DFT results

Pb2ZnSSe2 [P-3m1], on the lattice of Pb2SnSSe2 by PBEsol (remark: without LO-TO splitting) → highest-frequency Γ mode without LO–TO splitting 186 cm⁻¹
Cu3Pt [Pm-3m] by LDA → volume per atom 11.9 Å³ per atom
Ca3SiO [Imma], +2% biaxial strain in the (001) plane, other dimensions held by SCAN0 → computed direct band gap 1.325 eV; vs measured: unstrained Ca3SiO (Imma): band gap = 0.87 eV (powder, diffuse reflectance)
Sr4S2BrCl3 [Cm] by optB88-vdW → hole conductivity effective mass (directional harmonic mean) 1.070 m_0
HfIrCu [Cmcm] by PET-OMAD-S (machine-learned potential) → lowest zone-centre optic mode frequency (negative when imaginary) 88.70 cm⁻¹
TiVB4 [Immm] by PBEsol → formation energy from the elements -0.96 eV atom⁻¹
TaMoCN [Pmn21] by r2SCAN → formation energy from the elements -0.57 eV atom⁻¹
Ca3BN3 [P4/mmm] by HSE06 → lowest zone-centre optic mode frequency (negative when imaginary) 109.5 cm⁻¹
Mg2Ga2O5 [R3m] by HSE06 (remark: doubtful: it includes the strain energy of another functional's geometry) → formation energy from the elements -2.25 eV atom⁻¹
Au2HgSiSSe3 [Cm] by HSE06 (remark: without LO-TO splitting) → highest-frequency Γ mode without LO–TO splitting 506 cm⁻¹
InGa3N3As [Cm] by PBEsol → volume per atom 14.6 Å³ per atom
GePTe3 [R-3], +1.5% biaxial strain in the (0001) plane by vdW-DF3-opt2 → energy relative to the unstrained structure 2.999 meV per atom, half-trace of the in-plane stress tensor (compression negative) 1.112 GPa
CsNa2SbSeS3 [Cm] by HSE06 → computed direct band gap 3.239 eV
MnRu2As [Fm-3m] by OFR2 → magnetic moment 0.98 Bohr magnetons per atom
Na2MgSiSe4 [I-42m] by N12 → Θ_D (elastic) 225.0 K
ZrCu2Ge [Fm-3m] by HSE06 → lowest zone-centre optic mode frequency (negative when imaginary) 135.4 cm⁻¹